DFT results

According to PBE+D4, rhombohedral As2Te2Se (R3m, No. 160) has an E_f of 0.0 eV per atom.

According to DFT-PBEsol, cubic MnCo2Ge (Fm-3m, No. 225) has an E_f of -0.3 eV per atom. In experiments on it, the formation enthalpy is -127 kJ/mol (give or take 0.031, at 298 K, by direct synthesis calorimetry).

At the DFT-PBE level, rhombohedral ErNdFe17 (R3m, No. 160) shows an E_f of 0.0 eV per atom.

At the rev-vdW-DF2 level, WMoSe3Te (P3m1) shows an E_f of -0.5 eV per atom.

According to DFT-PBE, TaRe3S4Te4 (R3m) (remark: doubtful: it includes the strain energy of another functional's geometry) has an E_f of -0.5 eV per atom.

At the DFT-PBEsol level, LaLuO3 (P3m1) shows an E_f of -3.6 eV per atom.

According to PET-OMAD-S (machine-learned potential), h-BN (P63/mmc) (remark: doubtful: it includes the strain energy of another functional's geometry) has an E_f of -1.4 eV per atom. When it is measured, the formation enthalpy is -60.2 kcal/mol (hexagonal, 298 K, fluorine combustion calorimetry).

At the DFT (LDA) level, ScMn2SbO6 (R3) (remark: not the ground state; doubtful: it includes the strain energy of another functional's geometry) shows an E_f of -2.1 eV per atom.

At the DFT-PBE level, monoclinic Ti3VSi3Ge (Pm, No. 6) shows an E_f of -0.6 eV per atom.

At the DFT-PBEsol level, Ga2AlN3 (P63mc) shows an E_f of -0.9 eV per atom.

According to DFT-PBEsol, trigonal Hf2TiC3 (P-3m1, No. 164) has an E_f of -1.0 eV per atom.

At the DFT (r2SCAN) level, cubic perovskite BaZrO3 shows an E_f of -3.6 eV per atom. Experimentally, it has a formation enthalpy of -1779.5 kJ/mol, or -3.6886 eV/atom (298 K).

At the PW91 level, monoclinic ordered Mg0.5Zn0.5O (C2/m, No. 12) (remark: doubtful: it includes the strain energy of another functional's geometry) shows an E_f of -2.0 eV per atom.

According to DFT (r2SCAN), rhombohedral Mg2AsBr (R3m, No. 160) has an E_f of -0.9 eV per atom.

At the r2SCAN+rVV10 level, trigonal GeSi5C5Sn (P3m1, No. 156) (remark: doubtful: it includes the strain energy of another functional's geometry) shows an E_f of -0.1 eV per atom.

According to PET-OMat-S (machine-learned potential), hexagonal TaW2MoSe8 (P-6m2, No. 187) (remark: doubtful: it includes the strain energy of another functional's geometry) has an E_f of -0.6 eV per atom.

At the MACE-MPA-0 (machine-learned potential) level, monoclinic YNb (Cm, No. 8) (remark: doubtful: it relaxed to a cell whose proportions differ from the given one's by over 8%) shows an E_f of 0.3 eV per atom.

At the PET-MAD-S 1.6 (machine-learned potential) level, orthorhombic Au3Ag3Sb2 (Pmm2, No. 25) (remark: doubtful: it relaxed to a cell whose proportions differ from the given one's by over 8%) shows an E_f of 0.2 eV per atom.

At the MACE-MPA-0 (machine-learned potential) level, monoclinic Zn2As2O7 (C2/m, No. 12) shows an E_f of -1.4 eV per atom.

At the PET-OMat-S (machine-learned potential) level, rhombohedral SrSnS3 (R3m, No. 160) shows an E_f of -0.7 eV per atom.

At the DFT-PBEsol level, Rb2LiBiCl6 (P4/mmm) shows an E_f of -1.6 eV per atom.

According to DFT (r2SCAN), Sn3Si7 (I-4m2) has an E_f of 0.1 eV per atom.

According to DFT-PBEsol, orthorhombic HgBi2 (Fmmm, No. 69) has an E_f of 0.0 eV per atom.

At the SCAN level, monoclinic ordered WTaGe1.5Si2.5 (Pm, No. 6) shows an E_f of -0.2 eV per atom.